{"formula": "Li3NbS4", "sg": "P-43m, no. 215", "xc": "TPSS", "formation enthalpy [eV atom⁻¹]": -1.15}
{"formula": "SiC2", "sg": "P-3m1", "case": "(11-20) surface, 8.7 Å film", "xc": "PBE", "WF [eV]": 4.75}
{"formula": "BaCaSr2Zr4O12", "sg": "Imm2", "xc": "PBEsol", "formation enthalpy [eV atom⁻¹]": -3.34}
{"formula": "Bi3SbTe6", "sg": "Cm, no. 8", "case": "2D sheet, number of layers: 1", "xc": "HSE06@PBE", "theoretical band-gap energy [eV]": 1.36}
{"formula": "PdSi2Ti", "sg": "P2_1/m, no. 11", "case": "(010)-oriented surface, 3.5-Å-thick slab", "xc": "LDA", "near-Fermi-level density of states (DOS, window half-width ≈ 0.2 eV) [states/eV per atom]": 0.778}
{"formula": "CdPb", "sg": "P-6m2, no. 187", "case": "(11-20)-oriented surface, 6.8-Å-thick slab", "xc": "PBE", "remark": "doubtful", "near-Fermi-level density of states (DOS, window half-width ≈ 0.2 eV) [states/eV per atom]": 0.350}
{"formula": "NiCu2", "sg": "I4/mmm", "xc": "r2SCAN", "remark": "doubtful", "near-Fermi-level density of states (DOS, window half-width ≈ 0.4 eV) [states/eV per atom]": 0.673}
{"formula": "ordered Sn0.5Ge0.5Se", "sg": "P2_1/m, no. 11", "case": "2D sheet, 2 monolayers", "xc": "rev-vdW-DF2", "theoretical band-gap energy [eV]": 0.68}
{"formula": "MgO6Zn5", "sg": "P31m, no. 157", "xc": "PBE+D3(BJ)", "reciprocal of the direction-averaged inverse hole effective mass [mₑ]": 0.564}
{"formula": "hafnium germanate", "sg": "Cmmm, no. 65", "case": "neutral missing germanium atom (V_Ge), 24-atom simulation cell", "xc": "PBE", "total spin moment per cell [Bohr magnetons]": 4, "highest spin moment of any atom [Bohr magnetons]": 0.824}
{"formula": "MoS3TeW", "sg": "P-6m2, no. 187", "case": "bromine substituting for sulfur (Br_S) (site 1 of 3), on 1 of 18 sublattice sites", "xc": "PBE+D3(BJ)", "energy of substitution [eV]": 1.90}
{"formula": "alpha-cristobalite silica", "sg": "P4_12_12, no. 92", "xc": "r2SCAN", "average volume per atom [A^3/atom]": 14.3, "expt.": "volume = 14.27 Å³/atom (296 K, diffraction)"}